- GeCu2O4 (space group Fddd), (110) biaxial strain, ε_∥ = +2%, ε_⊥ = 0: r2SCAN+D3(BJ)-ATM magnetic moment 0.00 μ_B/atom
- In2Ni2Te (space group P-6m2): PBEsol magnetic moment 0.06 μ_B/atom
- fct FePt, at 12 gigapascals: r²SCAN magnetic moment 1.75 μ_B/atom; vs experimental value: FePt (P4/mmm) at ambient pressure: net moment = 1.7 μB/atom
- NaLi2Ce3S6 (space group C2/m): AM05 magnetic moment 0.25 μ_B/atom
- ilmenite NiTiO3 (space group R-3), +4.5% uniaxial strain along [1-100], other dimensions held: LDA (remark: not the ground state) magnetic moment 0.40 μ_B/atom; vs experimental value: unstrained NiTiO3 (R-3): saturation moment per atom = 0.446 μB (in a saturating field, 1.5 K, pulsed-field magnetisation)
- WPt2Ni (space group I-4m2), same cell size and shape as TaPt2Ni: r²SCAN magnetic moment 0.00 μ_B/atom
- AuCrSe2 (space group R3m): HSE12s magnetic moment 0.75 μ_B/atom
- Gd3GaO6 (space group R3): AM05+U+SOC magnetic moment 2.09 μ_B/atom
- KLu2FeSe6 (space group R-3): HSE06 magnetic moment 0.31 μ_B/atom
- MnRh2Al3 (space group P4/mmm), same cell size and shape as MnCo2Al3: LDA magnetic moment 0.23 μ_B/atom
- CuScBiCrO6 (space group Cm): r2SCAN+rVV10 magnetic moment 0.30 μ_B/atom
- FeO2 (space group P42nm), uniaxial strain ε = +1.6% along [100]: PBEsol magnetic moment 0.00 μ_B/atom